Within HISS, the (100) surface of YAu2Ga2 (space group P4/nmm) (4.3 Å film) is found to have a theoretical band-gap energy of 0.00 eV.

RuB2 (space group Pmmn) was studied in r2SCAN+rVV10, where its theoretical band-gap energy equals 0.00 eV. Experimentally, it has a band gap of 0 eV (a metal, no gap).

cubic ordered Cs0.25Rb0.75PbBr3 (space group No. 229) was studied in PBEsol, where its theoretical band-gap energy equals 1.43 eV.

orthorhombic Ni3K2S4(010) surface (space group No. 70) (5.0 Å slab) was studied in HSE06, where its theoretical band-gap energy equals 1.28 eV.

Within HSE06, tetragonal In3Ni (space group No. 136) is found to have a theoretical band-gap energy of 0.00 eV.

tetragonal ZnNi2Sc(110) surface (space group No. 123) (11.0 Å slab) was studied in HSE06, where its theoretical band-gap energy equals 0.00 eV.

orthorhombic GaCr2V2Se8(110) surface (space group No. 44) (10.1 Å slab) was studied in HSE06, where its theoretical band-gap energy equals 1.30 eV.

Within r²SCAN, the (001) surface of Pd7Cu4In (space group P-1) (19.8 Å film) is found to have a theoretical band-gap energy of 0.00 eV.